Calculated properties

GW (G0W0 from r2SCAN) run on rhombohedral CsGeBr3 (R3m) finished: theoretical band gap = 2.2 eV
r²SCAN run on Pd4GaAl5 (P-3m1) finished: width of the hyperbolic range of photon energy = 0.00 eV, chroma C* = 11, lightness L* = 78, redness a* = 1, yellowness b* = 10, least plasma energy over polarisations = 4.42 eV
r²SCAN run on CaCN2 (P6_3/mmc, #194) finished: static dielectric constant = 8
r²SCAN run on CsBF4 (I4_1/amd, #141) finished: static dielectric constant = 5
r²SCAN run on BaNi2Ge (Pnma) finished: volume = 19 Å³/atom
r²SCAN run on Na2HgO2 (I4/mmm, #139) finished: volume = 15 Å³/atom [measured: volume 15.58 Å³/atom (diffraction)]
r²SCAN run on RbLiGeO3 (P2_1, #4) finished: magnetic moment = 0.0 μB/atom
r2SCAN with spin-orbit coupling run on LuSeI (Pmmn) finished: split-off energy of the valence edge in r2SCAN = 0.705 eV, spin splitting at the valence edge in r2SCAN = 0.000 meV, Rashba coefficient of the valence edge in r2SCAN = 0.00 eV Å, spin splitting at the conduction edge in r2SCAN = 0.000 meV, Rashba coefficient of the conduction edge in r2SCAN = 0.00 eV Å
DFT-LDA run on LiAlCl4 (Cmcm, #63) finished: depth of absorption at 30.4 nm by TDDFT = 417.6 nm, depth of absorption at 58.4 nm by TDDFT = 12.1 nm, reflectance at 30.4 nm by TDDFT = 0.29 %, reflectance at 58.4 nm by TDDFT = 8.2 %, depth of absorption at 30.4 nm over that at 58.4 nm = 34.5
HSE run on Zn(SeCN)2 (I-4) finished: theoretical least direct gap = 4.70 eV
r²SCAN run on Rb5As4 (C2/m) finished: volume = 36 Å³/atom
r2SCAN+rVV10 run on RhTe2 (Pa-3, #205) finished: density = 8.78 g/cm³, energy above competing phases = 24 meV/atom, cohesive energy = 4.07 eV/atom, states at Fermi level = 0.65 per eV per atom [measured: density 8.84 g/cm³ (pyrite, polycrystal)]
r2SCAN+rVV10 run on BaBeAlI7 (P1) finished: lowest optical vibration at Γ = 12 cm⁻¹, highest vibration at Γ, with the longitudinal shift = 486 cm⁻¹
r2SCAN with spin-orbit coupling, by independent particles and with the shift to HSE06's gap run on Sr4Al6O12Te sodalite, gap: HSE06, wavelength: 589, thickness: 500 finished: spread of the onset of absorption between polarisations with spin-orbit coupling = 0.00 eV, absorption coefficient at 589 nm with spin-orbit coupling = 0.00 per μm, electronic permittivity by independent particles with spin-orbit coupling = 2.96, Abbe number with spin-orbit coupling = 20.8
PBEsol, on the structure from r2SCAN+rVV10, of the electrons alone, at long wavelengths run on K4Po3 (R-3m, #166) finished: refractive index in PBEsol = 2.294, birefringence in PBEsol = 0.847
Boltzmann equation in r2SCAN run on RbNaBe2P2 (P-3m1), temperature: 300 finished: mean lattice thermal conductivity at 300 K by the Boltzmann equation in r2SCAN = 8.98 W/(m K), mean width of the phonons, as a share of their frequency, in r2SCAN at 300 K = 1.7 %, share of the lattice thermal conductivity that is tunnelling between modes at 300 K by the Boltzmann equation in r2SCAN = 1 %